Computed values

formula & space group & case & functional & remark & calculated band gap [eV] & experiment \\
\hline
LaV$_{2}$ & P6/mmm, #191 & - & hybrid DFT (HSE06) & not the ground state; doubtful: it relaxed to a cell whose proportions differ from the given one's by over 8% & 0.0 & - \\
Au4CdHgBr8 & Amm2 & - & hybrid DFT (HSE06) & - & 2.4 & - \\
Au$_{4}$SnGeSb$_{2}$ & Imma, #74 & Imma order with 62% unlike pairs & vdW-DF-C09 & - & 0.0 & - \\
Mg$_{3}$Pb$_{4}$S$_{7}$ & R$\bar{3}$m, #166 & +0.75% shear strain between [1-100] and [0001] & hybrid DFT (HSE06) & - & 0.4 & - \\
FeSi-type cobalt monosilicide & - & +1% uniaxial strain along [111] & hybrid DFT (HSE06) & - & 0.0 & - \\
Bi$_{3}$S$_{4}$ & R$\bar{3}$m, #166 & - & r2SCAN+rVV10+SOC & - & 0.0 & - \\
Co$_{4}$P$_{4}$Se$_{3}$S & R3, #146 & on the lattice of Rh4P4Se3S & evGW0@PBEsol & - & 1.3 & - \\
krypton (Kr) & Fm$\bar{3}$m, #225 & at 4 GPa & HSE06+D3 & - & 9.0 & Kr (solid, Fm-3m) at ambient pressure: band gap 11.7 eV (from Wannier series limit, n=2 and 3 lines, optical exciton series) \\
sodium hexafluoroiridate(IV) (Na$_{2}$IrF$_{6}$) & P$\bar{3}$1m, #162 & - & DFT (r2SCAN) & - & 0.5 & - \\
Ti$_{2}$S$_{3}$Te & P3m1, #156 & at 4 GPa & HSE06+D3(BJ) & - & 0.0 & - \\
carbon disulfide (CS$_{2}$) & Cmce, #64 & at 2 GPa & QSGW & - & 5.2 & - \\
TiNbNi$_{2}$Cu & Ama2, #40 & - & HISS & - & 0.0 & - \\
Mg$_{4}$MnSTe$_{4}$ & I$\bar{4}$, #82 & - & B3PW91 & - & 3.2 & - \\
Co$_{4}$RhNi & P$\bar{6}$m2, #187 & - & DFT (PBEsol) & - & 0.0 & - \\
indium(III) oxide (In$_{2}$O$_{3}$) & Pbcn, #60 & +1.2% shear strain between [001] and [010] & TPSS & - & 1.0 & unstrained In2O3 (Ia-3): band gap 2.7 eV \\
AlB$_{5}$N$_{6}$ & P3m1, #156 & - & PBE0@PBE & - & 5.5 & - \\
1T-titanium disulfide & - & +2% uniaxial strain along [0001], other dimensions held & sX-LDA & - & 0.4 & TiS2 (P-3m1): band gap 0.3 eV (give or take 0.1, an indirect gap, at an unstated temperature, by angle-resolved photoemission, on a nearly stoichiometric sample) \\
Zn2Cd6S7Se & P3m1 & - & hybrid DFT (HSE06) & - & 1.7 & - \\
YInCO & P63mc & - & hybrid DFT (HSE06) & - & 1.9 & - \\
BaSr$_{3}$O$_{3}$ & R3m, #160 & - & GW (G0W0 from PBEsol) & - & 0.7 & - \\
lithium nitride (Li$_{3}$N) & P6/mmm, #191 & +2% biaxial strain in the (0001) plane, other dimensions held & hybrid DFT (HSE06) & - & 1.9 & unstrained Li3N (P6/mmm): band gap 2.2 eV (300 K) \\
Nb5Cr & P4/mmm & - & DFT (r2SCAN) & - & 0.0 & - \\
SrCaFeGeO$_{6}$ & I$\bar{4}$m2, #119 & - & PBEsol+SOC & - & 0.0 & - \\
Ca$_{2}$CdSn & Fm$\bar{3}$m, #225 & - & hybrid DFT (HSE06) & - & 0.0 & - \\